Computed values

B1WC gives Pt on the Si site in silicon disulfide (SiS2) (space group P21/c) (on 1 of 12 sublattice sites) (remark: doubtful) a calculated widest gap in the density of states around E_F of 1.767 eV.
LDA gives Cd2ZnS2Se (space group Cm) a calculated widest gap in the density of states around E_F of 0.853 eV and a calculated HOMO-LUMO energy gap ΔE_HL of 0.853 eV.
GW (G0W0@r2SCAN) predicts that a neutral Ga vacancy in BaSrGa4O8 (space group Imm2) (28-atom cell) has a calculated widest gap in the density of states around E_F of 2.648 eV and a calculated HOMO-LUMO energy gap ΔE_HL of 1.611 eV.
r2SCAN+D4 predicts that Mg2Cd4ZnSe7 (space group R3m) has a calculated widest gap in the density of states around E_F of 1.426 eV and a calculated HOMO-LUMO energy gap ΔE_HL of 1.426 eV.
HSE06 gives a neutral P vacancy (site 1 of 2) in Ga3P2As (space group P63mc) (36-atom cell) (remark: doubtful) a calculated widest gap in the density of states around E_F of 0.413 eV and a total spin moment m_s of the cell of 1 μB.
HSE06+D3(BJ) gives Cl on the I site (site 2 of 5) in cadmium iodide (CdI2) (space group P-3m1) (on 1 of 30 sublattice sites) a calculated widest gap in the density of states around E_F of 3.238 eV and a calculated HOMO-LUMO energy gap ΔE_HL of 3.238 eV. In the lab, undoped CdI2 (phase not stated) shows a band gap of 3.1 eV (bulk).
HSE06 gives Zn2Cr3AlSe8 (space group R-3m) a calculated widest gap in the density of states around E_F of 1.371 eV, a calculated HOMO-LUMO energy gap ΔE_HL of 1.371 eV and a maximum spin magnetic moment on a single atom of 3.142 μB.
PBEsol gives Ta substituting for Zr in ZrSiO4 (space group I41/amd) (1 in 8) a calculated widest gap in the density of states around E_F of 4.172 eV and a calculated HOMO-LUMO energy gap ΔE_HL of 0.416 eV. In experiments on undoped ZrSiO4 (body-centred tetragonal, I41/amd), the band gap is 6.5 eV (approximate).
HSEsol predicts that a neutral Se vacancy (site 3 of 6) in Cd5Hg3Se6Te2 (space group P1) (supercell of 32 atoms) has a calculated widest gap in the density of states around E_F of 1.134 eV and a calculated HOMO-LUMO energy gap ΔE_HL of 1.134 eV.
HSE12s predicts that I on the Br site in ScBi2S4Br (space group C2/m) (on 1 of 6 sublattice sites) (remark: doubtful: the step to a band edge, which was taken from another method's bands, may not hold here) has a calculated widest gap in the density of states around E_F of 2.791 eV and a calculated HOMO-LUMO energy gap ΔE_HL of 2.791 eV.
MS1 predicts that Li on the Na site (8-fold site) in Na2PtSe2 (space group Cmc21) (on 1 of 12 sublattice sites) has a calculated widest gap in the density of states around E_F of 1.147 eV and a calculated HOMO-LUMO energy gap ΔE_HL of 1.147 eV.
HSE06 gives Bi on the Cd site (next to 3 S and 1 Se) in MgCd3S3Se (space group P1) (on 1 of 12 sublattice sites) a calculated widest gap in the density of states around E_F of 1.439 eV, a calculated HOMO-LUMO energy gap ΔE_HL of 0.720 eV, a total spin moment m_s of the cell of 1 μB and a maximum spin magnetic moment on a single atom of 0.308 μB.
r2SCAN predicts that Ga substituting for V in α-V2O5 (space group Pmmn) (1 in 8) has a calculated widest gap in the density of states around E_F of 1.198 eV and a calculated HOMO-LUMO energy gap ΔE_HL of 1.198 eV. Experiment gives undoped V2O5 (Pmmn) a band gap of 2.4 eV.
HISS gives Cs3As2Cl9 (space group P-3m1) a calculated widest gap in the density of states around E_F of 3.795 eV and a calculated HOMO-LUMO energy gap ΔE_HL of 3.795 eV.
HSEsol predicts that N on the O site in Na2H4AlO4Cl (space group P4/nmm) (on 1 of 16 sublattice sites) (remark: doubtful) has a calculated widest gap in the density of states around E_F of 3.402 eV.
vdW-DF3-opt2 predicts that a sheet of PbSnSe2 has a calculated widest gap in the density of states around E_F of 0.726 eV and a calculated HOMO-LUMO energy gap ΔE_HL of 0.726 eV.
HSE06 gives Ge on the Sn site in SnB2O3F2 (space group P31m) (on 1 of 8 sublattice sites) a calculated widest gap in the density of states around E_F of 5.816 eV and a calculated HOMO-LUMO energy gap ΔE_HL of 5.816 eV. In the lab, undoped SnB2O3F2 (P31m) shows a band gap of 5.1 eV (powder, UV-vis reflectance).
HSE06+D3(BJ) gives I substituting for Se in BeSe (space group P4/nmm) (1 in 16) a calculated widest gap in the density of states around E_F of 3.215 eV and a calculated HOMO-LUMO energy gap ΔE_HL of 0.000 eV. As measured, undoped BeSe (F-43m) has a band gap of 4.2 eV.
PBEsol predicts that a neutral Rb vacancy in RbPbAs (space group P63mc) (supercell of 24 atoms) has a calculated widest gap in the density of states around E_F of 0.499 eV and a calculated HOMO-LUMO energy gap ΔE_HL of 0.000 eV.
GW (G0W0@r2SCAN) gives Co substituting for P (site 1 of 5) in BeP2 (space group C2/c) (1 in 48) (remark: doubtful: the step to a band edge, which was taken from another method's bands, may not hold here) a calculated widest gap in the density of states around E_F of 1.064 eV and a calculated HOMO-LUMO energy gap ΔE_HL of 1.064 eV.
HSE06 predicts that Mg substituting for Cd (next to 1 Se and 3 Te) in Cd2SeTe (space group P3m1) (1 in 16) has a calculated widest gap in the density of states around E_F of 1.123 eV and a calculated HOMO-LUMO energy gap ΔE_HL of 1.123 eV.
HSE06 predicts that Ru substituting for Bi in skippenite (Bi2Se2Te) (space group R-3m) (1 in 14) (remark: doubtful) has a calculated widest gap in the density of states around E_F of 0.895 eV, a calculated HOMO-LUMO energy gap ΔE_HL of 0.895 eV and a maximum spin magnetic moment on a single atom of 0.687 μB. As measured, undoped Bi2Se2Te (alloy, R-3m) has a band gap of 0.25 eV (ARPES at 10-80 K).
HSE06 gives Si on the O site (site 1 of 2) in h-tungsten trioxide (space group P6/mmm) (doped with 5.56% silicon) (remark: doubtful: the cell isn't fully relaxed) a calculated widest gap in the density of states around E_F of 1.144 eV and a calculated HOMO-LUMO energy gap ΔE_HL of 0.000 eV. Measurements on WO3 (P6/mmm) find a band gap of 2.81 eV (nanostructure, UV-vis diffuse reflectance).
PBEsol predicts that Sb substituting for S (site 3 of 5) in Pb3Zn2S5 (space group Cm) (1 in 15) has a calculated widest gap in the density of states around E_F of 0.705 eV and a calculated HOMO-LUMO energy gap ΔE_HL of 0.000 eV.